First-principles data

WC run on K2Li2STe [Imma] finished: formation energy per atom = -1.23 eV atom⁻¹
PET-OMAD-S (machine-learned potential) run on ordered KBr0.75Cl0.25 [Pm-3m] finished: B0 = 16 GPa
DFT (PBEsol) run on lanthanum scandate (LaScO3) [P-6m2], on the lattice of LaLuO3 finished: computed bandgap = 1.46 eV; vs observed: unstrained LaScO3 (Pnma): band gap 6.0 eV (onset of optical conductivity)
DFT (PBEsol) run on 1T-LiTiS2 [P-3m1] finished: ab-plane ρ × λ = 10.45 10⁻¹⁶ Ω m², product of resistivity and electron mean free path along the c direction = 48.94 10⁻¹⁶ Ω m²
r2SCAN meta-GGA run on PbS2Zn [P-4m2], on the lattice of CdZnS2 finished: average nearest-neighbour interatomic distance = 2.350 Å, mean Pb-site bond distance (CN = 4) = 2.676 Å
DFT (PBEsol) run on NaMoO2 [R-3m] finished: B0 = 169 GPa
DFT (PBEsol) run on antiperovskite CdCNi3 [Pm-3m] finished: Poisson's ratio (Voigt–Reuss–Hill average) = 0.348, longitudinal wave velocity of the polycrystalline aggregate = 5.823 km/s, transverse elastic wave velocity in the polycrystal = 2.812 km/s, Debye temperature derived from elastic moduli = 422.2 K; vs observed: Debye temperature 352 K (calorimetric, specific heat)
DFT (PBEsol) run on zincblende boron phosphide finished: direction-averaged lattice contribution to the thermal conductivity at 300 K = 503.8 W/m·K, κl,avg (300 K, no isotope scattering) = 563.7 W/m·K; vs observed: thermal conductivity 540 W/(m K)
DFT (PBEsol) run on Cl3FRb4 [Pm-3m] finished: ρ_calc = 2.975 g/cc, average nearest-neighbour interatomic distance = 3.194 Å, a = 6.389 Å, mean separation ⟨d⟩ between chlorine and its 6 closest neighbors = 3.194 Å, mean separation ⟨d⟩ between fluorine and its 6 closest neighbors = 3.194 Å
r2SCAN meta-GGA run on CHfMoO [P3m1] finished: phonon-limited in-plane resistivity ρab at 300 K = 52.20 micro-ohm cm, phonon resistivity ρph parallel to c at T = 300 K = 1128 micro-ohm cm, electronic mean free path ℓ at 300 K = 4.292 nm
r2SCAN meta-GGA run on alpha-germanium telluride, -1.2% biaxial strain in the (0001) plane finished: lattice strain perpendicular to the (0001) planes = 1.480 %
DFT (PBEsol) run on Ba2ClP [R-3m] (remark: without LO-TO splitting) finished: top zone-centre optical mode = 222 1/cm
DFT (PBEsol) run on barium trisulfide (BaS3) [P-42_1m] finished: cell volume per atom = 23.6 Å^3/atom; vs observed: BaS3 (P21212): volume 24.16 Å³/atom (diffraction)
r²SCAN+rVV10 run on AsBGaN [P-6m2], +1% biaxial strain in the (0001) plane finished: energy relative to the unstrained structure = 5.291 meV atom⁻¹, average in-plane stress (tensile positive) = 5.204 GPa
MS2 run on ClO3Rb [R3m] finished: hole effective mass (harmonic mean over directions) = 3.685 m_0
PET-OMAD-S (machine-learned potential) run on CdHgSeTe [P3m1] finished: C44 = 10.96 GPa, Poisson's ratio (Voigt–Reuss–Hill average) = 0.370, longitudinal wave velocity of the polycrystalline aggregate = 2.973 km/s, transverse elastic wave velocity in the polycrystal = 1.351 km/s, Debye temperature derived from elastic moduli = 143.7 K